Calculations on an ultrathin sheet of TaWSe4 (space group Pmma, orthorhombic) (1 ML) with HSE06 hybrid DFT yield a calculated VBM–CBM gap of 0.00 eV.
With HSE06 hybrid DFT, we obtain for the (010) surface of RhNi3Si2 (space group Pmc21) (20.7 Å film) a calculated VBM–CBM gap of 0.00 eV.
Calculations on the (001) facet of ZrGa2Al3 (space group C2/c, monoclinic) (film thickness 3.9 Å) with DFT-LDA yield a calculated VBM–CBM gap of 0.00 eV.
With GFN1-xTB (tight binding), we obtain for SiGeC2 (space group P-4m2) a calculated VBM–CBM gap of 2.15 eV.
Calculations on the (010) facet of CdZn2Te3 (space group Imm2, orthorhombic) (film thickness 6.6 Å) with HSE06 hybrid DFT yield a calculated VBM–CBM gap of 2.33 eV.
Calculations on CaMgLa2 (space group P4/mmm, tetragonal) with HSE03+SOC yield a calculated VBM–CBM gap of 0.00 eV.
With r2SCAN meta-GGA, we obtain for BaGaTaO5 (space group C2/c, monoclinic) a calculated VBM–CBM gap of 3.96 eV.
Calculations on SrWO4 (strontium tungsten oxide) (space group I41/amd, tetragonal) with HSE06 hybrid DFT yield a calculated VBM–CBM gap of 6.16 eV.
Calculations on TlIO4 (space group I41/a) with r2SCAN+SOC yield a calculated VBM–CBM gap of 2.29 eV.
Calculations on the (10-10) facet of Ca3NiAl3Si2 (space group P-62m, hexagonal) (film thickness 5.9 Å) with HSE06 hybrid DFT yield a calculated VBM–CBM gap of 0.00 eV.
With HSE06 hybrid DFT, we obtain for the (110) facet of LiScPdSn (space group F-43m, cubic) (film thickness 4.6 Å) a calculated VBM–CBM gap of 0.35 eV.
With PBEsol+D3(BJ), we obtain for SnGe3 (space group Cmcm) a calculated VBM–CBM gap of 0.00 eV.
Calculations on the (001) facet of Zr5Te4 (space group I4/m, tetragonal) (film thickness 3.8 Å) with DFT (PBEsol) yield a calculated VBM–CBM gap of 0.20 eV.
Calculations on the (100) facet of Pt7AlGe2 (space group I4/mmm, tetragonal) (film thickness 6.0 Å) with HSE06 hybrid DFT yield a calculated VBM–CBM gap of 0.00 eV.
With HSE06 hybrid DFT, we obtain for the (100) facet of YZnSn2 (space group P4/nmm, tetragonal) (film thickness 6.5 Å) a calculated VBM–CBM gap of 0.00 eV.
Calculations on the (010) facet of CuBSe2 (space group Pna21, orthorhombic) (film thickness 11.0 Å) with HSE06 hybrid DFT yield a calculated VBM–CBM gap of 2.58 eV.
Calculations on the (010) facet of PdPt3Ge2 (space group Pmc21, orthorhombic) (film thickness 15.2 Å) with r2SCAN meta-GGA yield a calculated VBM–CBM gap of 0.00 eV.
With HSE06+D3(BJ), we obtain for a sheet of Ti3Te2 (space group I4/mmm) (2 layers) a calculated VBM–CBM gap of 0.00 eV.
With HSE06+D3(BJ), we obtain for montroydite (HgO) (space group Pnma) a calculated VBM–CBM gap of 2.25 eV. When it is measured, the band gap is 1.9 eV (powder).
With TASK, we obtain for BaSb2Al2O7 (space group R32) a calculated VBM–CBM gap of 4.74 eV.
Calculations on the (111) facet of vacancy-ordered double perovskite rubidium hexaiodopalladate(IV) (film thickness 19.1 Å) with HSEsol yield a calculated VBM–CBM gap of 0.67 eV.
Calculations on the (001) facet of TaPt (space group Pmma, orthorhombic) (film thickness 19.9 Å) with DFT (PBEsol) yield a calculated VBM–CBM gap of 0.00 eV. When bulk TaPt (phase not stated) is measured, the band gap is 0 eV (a metal, no gap).
With HSE12s, we obtain for the (100) facet of InAl4As3Sb2 (space group Imm2, orthorhombic) (film thickness 8.4 Å) a calculated VBM–CBM gap of 1.27 eV.
With DFT (PBEsol), we obtain for Mg4ZnHg3F8 (space group R-3m) a calculated VBM–CBM gap of 0.00 eV.
Calculations on Rb3K3Cd6AsP5 (space group P31m, trigonal) with HSE06 hybrid DFT yield a calculated VBM–CBM gap of 0.88 eV.
With HSE06 hybrid DFT, we obtain for TaSn3S6Se2 (space group Pm, monoclinic) a calculated VBM–CBM gap of 0.00 eV.
Calculations on the (11-20) facet of Pt2NiAgAl6 (space group P3m1, trigonal) (film thickness 4.2 Å) with HSE06 hybrid DFT yield a calculated VBM–CBM gap of 0.00 eV.
Calculations on the (100) facet of GdCuGa3 (space group I4mm, tetragonal) (film thickness 8.2 Å) with r2SCAN meta-GGA yield a calculated VBM–CBM gap of 0.00 eV.
With vdW-DF-C09, we obtain for a (001) surface slab of VFe2Pt2 (approximately 8 Å in thickness, {110}-oriented with respect to the parent tetragonal axes) (remark: doubtful) a calculated VBM–CBM gap of 0.00 eV.
With r2SCAN+SOC, we obtain for PtAgCu2 (space group I4/mmm, tetragonal) a calculated VBM–CBM gap of 0.00 eV.
Calculations on the (100) surface of Ba4PI5 (space group C2/m) (10.1 Å film) with optB88-vdW yield a calculated VBM–CBM gap of 2.08 eV.
Calculations on the (001) surface of IrNi2 (space group I4/mmm) (15.4 Å film) with HSE12 yield a calculated VBM–CBM gap of 0.00 eV.